Simulation summary

orthorhombic silicon diselenide / optB88-vdW / volume: 28.3 Å³ per atom [expt.: volume = 28.28 Å³/atom (diffraction)]
orthorhombic germanium monosulfide in #62 / vdW-DF-cx / theoretical least direct gap: 1.08 eV [expt.: smallest direct gap = 1.59 eV (single crystal, 295 K, photoreflectance)]